Simulation summary

Task: estimate the HSE06 result for NaAs (sodium arsenide) in P2<sub>1</sub>2<sub>1</sub>2<sub>1</sub>.
Answer: formation enthalpy -0.44 eV atom⁻¹
In experiments on it, the formation enthalpy is -96.2 kJ/mol (single crystal, 298.15 K).

Task: estimate the r2SCAN+rVV10 result for BaBi<sub>2</sub>O<sub>4</sub> (barium bismuth oxide) in C2/m.
Answer: highest principal lattice thermal conductivity (LTC) at 300 K from an r2SCAN phonon BTE calculation 5.04 W/m·K

Q: What does AMSET without the carriers' screening of phonons (r2SCAN's bands fitted to HSE06's, with spin-orbit coupling) give for 3R-zirconium dichloride in R3m?
A: The relative contribution of polar optical phonons to hole scattering in the pure crystal at 900 K is 84 %, the ratio of the maximum p-type power factor along the best axis to the worst-axis power factor at the same carrier concentration (AMSET, 900 K) is 68.7, the maximum p-type power factor along the best axis at 900 K from AMSET is 75.7 μW/(cm K²), the p-type conductivity at p = 10¹⁹ cm⁻³ and 900 K (AMSET) is 66 S/cm and the μ<sub>h</sub> (p = 10¹⁹ cm⁻³, 900 K, AMSET) is 41 cm2/V·s.

Q: What does AMSET without the carriers' screening of phonons (r2SCAN's bands fitted to HSE06's, with spin-orbit coupling) give for Ca1 Ge1 Se2 in R-3m (temperature: 900, bands: hse06, carriers: holes, doping: 19)?
A: The AMSET-calculated hole mobility μ<sub>h</sub> at 900 K is 4 cm2/V·s, the hole mobility μ<sub>h</sub> at 900 K along the second-highest-mobility axis (AMSET) is 4 cm2/V·s, the relative contribution of polar optical phonons to hole scattering in the pure crystal at 900 K is 99 %, the polar optical phonon scattering rate of holes in the pure crystal at 900 K is 584.3 per ps, the μ<sub>h</sub> (p = 10¹⁹ cm⁻³, 900 K, AMSET) is 4 cm2/V·s and the p-type conductivity at p = 10¹⁹ cm⁻³ and 900 K (AMSET) is 6 S/cm.

Q: What does r2SCAN+rVV10 give for Au1 O3 Se1 in P-1?
A: The shear modulus is 15 GPa and the modulus of elasticity is 39 GPa.

Task: estimate the HSE06 result for calcium pyrovanadate in P-1.
Answer: calculated E<sub>gap</sub> 4.67 eV
When Ca2V2O7 (P-1) is measured, the band gap is 2.67 eV (powder, UV-visible absorption edge).

Task: estimate the r²SCAN result for Hf<sub>2</sub>Mn<sub>3</sub>Ge (hafnium manganese germanide) in P6<sub>3</sub>/mmc.
Answer: shear modulus 92 GPa and modulus of elasticity 210 GPa

Q: What does r2SCAN+rVV10 give for P4 Si1 Sr4 in P-43n?
A: The a-axis lattice thermal conductivity at 300 K (r2SCAN, phonon BTE) is 4.19 W/m·K, the lattice thermal conductivity along the b axis at 300 K (BTE, r2SCAN) is 4.19 W/m·K, the κ<sub>ph</sub> ∥ c (300 K, BTE, r2SCAN) is 4.19 W/m·K, the phonon mean-free-path at a normalised accumulated thermal conductivity of 0.5 at 300 K (Peierls–Boltzmann equation, r²SCAN) is 165.5 nm, the κ<sub>L</sub> (avg., isotopically pure, 300 K, r2SCAN-BTE) is 4.19 W/m·K and the relative weight of four-phonon processes in the scattering of heat-conducting phonons at 300 K (r2SCAN Boltzmann transport) is 3.2 %.